wurtzite GaAs [P63mc], -2.4% uniaxial strain along [1-100] | GFN1-xTB (tight binding) | volume: 23.8 Å³/atom; vs measured: unstrained GaAs (F-43m): volume 22.59 Å³/atom (diffraction)
Co4MnNi3 [P-4m2, tetragonal], under uniaxial strain of +2% in the [001] direction | LDA | net magnetic moment: 1.35 μB/atom
Ge2O8SiW [Imm2, orthorhombic], P = 4 GPa | rev-vdW-DF2 | density of states within about 0.4 eV of the Fermi level: 0.198 states/eV per atom
AgAuGa2 [Fm-3m, cubic], P = 12 GPa | revPBE | density of states within about 0.2 eV of the Fermi level: 0.379 states/eV per atom | mean Fermi velocity: 10.56 10⁵ m/s
MgCdZnTe3 [P3m1], +1% biaxial strain in the (0001) plane | r²SCAN | static dielectric constant: 9.7
AgAl [R-3m, rhombohedral] | PBEsol | density: 6.909 g/cm³ | mean distance to the nearest neighbour: 2.769 Å | lattice constant a: 2.918 Å | lattice constant c: 13.18 Å | mean distance from the Ag site to its 12 nearest neighbours: 2.844 Å
BiSe [P6_3/mmc, hexagonal] | r²SCAN (remark: doubtful: it includes the strain energy of another functional's geometry) | formation energy: -0.10 eV/atom; vs measured: BiSe (P-3m1): formation enthalpy -44 kJ/mol, or -0.228 eV/atom (298.15 K, solution calorimetry)
CaMgO6Si2 diopside, under uniaxial strain of -0.75% in the [010] direction | PET-OMat-S (machine-learned potential) | volume: 11.4 Å³/atom; vs measured: unstrained CaMgO6Si2 (C2/c): volume 10.98 Å³/atom (diffraction)
Pb2HfTiO6 [Imm2] | r²SCAN | lattice constant a: 5.719 Å | lattice constant b: 8.034 Å | lattice constant c: 5.780 Å | density: 9.213 g/cm³ | mean distance to the nearest neighbour: 2.045 Å
Gd2O2S [I4/mmm, tetragonal] | PBEsol | density: 7.454 g/cm³ | mean distance to the nearest neighbour: 2.423 Å | lattice constant a: 3.765 Å | lattice constant c: 11.90 Å | mean distance from the S site to its 22 nearest neighbours: 3.509 Å; vs measured: Gd2O2S (P-3m1): density 7.3 g/cm³ (Tb-activated phosphor)
Fe2PdPt [Pmmm, orthorhombic] | revPBE | density of states within about 0.2 eV of the Fermi level: 0.628 states/eV per atom | mean Fermi velocity: 4.560 10⁵ m/s | spin polarisation near the Fermi level: -49.73 % | largest spin moment on one atom: 2.969 μB
LaLuAl2O6 [I-42m] | SevenNet-0 (machine-learned potential) | lowest optical phonon at the zone centre (negative if imaginary): -138.3 cm⁻¹
GdMnP [P-62m, hexagonal] | PBE+U | volume: 18.1 Å³/atom
AlFeO6Y2 [Fm-3m, cubic] | TPSS | net magnetic moment: 0.10 μB/atom
Cu2InGaO4 [P-3m1] | WC | computed smallest direct gap: 0.906 eV
SeO2 [Pmc21], +1% biaxial strain in the (001) plane | HSE06@PBE (remark: doubtful: the step to a band edge, which was taken from another method's bands, may not hold here) | computed band gap: 4.92 eV